InPS in #12 by HSE06+D3(BJ) → theoretical min. direct gap 1.859 eV, harmonic mean of the directional hole effective masses 0.934 m₀
SnC2N2Se2 in P-1, at 2 GPa by r²SCAN+rVV10 → theoretical min. direct gap 2.309 eV
BrF2I3K2 in #107 by HSE06 → theoretical min. direct gap 1.927 eV
M-NbO4Y by LAK → theoretical min. direct gap 4.483 eV; vs expt.: band gap 4.1 eV (powder, absorption edge and luminescence excitation)
Ca3O7Sn2 in #139 by OFR2 → theoretical min. direct gap 2.994 eV
K3Rb3H4F2 in C2 by r²SCAN → theoretical min. direct gap 4.123 eV
Cd3HgS4 in #38, +1.5% (010) biaxial strain, out-of-plane dimension fixed by HSE06 → theoretical min. direct gap 1.674 eV, median of the energy distribution of optical transitions 6.445 eV, ΔE vs. the undeformed cell 4.273 meV/atom, average in-plane stress (σxx + σyy)/2 (tensile > 0) 1.871 GPa
2H-CSi in #186, initialized in the wurtzite phase by HSE06 → theoretical min. direct gap 5.089 eV; vs expt.: CSi (3C, F-43m): smallest direct gap 6.0 eV (298 K)
AgF5Mg2 in #63, biaxially strained by -2% in the (001) plane by HSE06 → theoretical min. direct gap 4.339 eV, ΔE vs. the undeformed cell 4.192 meV/atom, average in-plane stress (σxx + σyy)/2 (tensile > 0) -2.704 GPa
SSb2Te2 in #10 by r²SCANh → theoretical min. direct gap 0.627 eV
HgO4W in #88 by r²SCAN → theoretical min. direct gap 2.451 eV
perovskite CaO3Ti in #62 by mBEEF → theoretical min. direct gap 2.861 eV; vs expt.: smallest direct gap 3.5 eV (orthorhombic perovskite, Gamma-Gamma, approximate)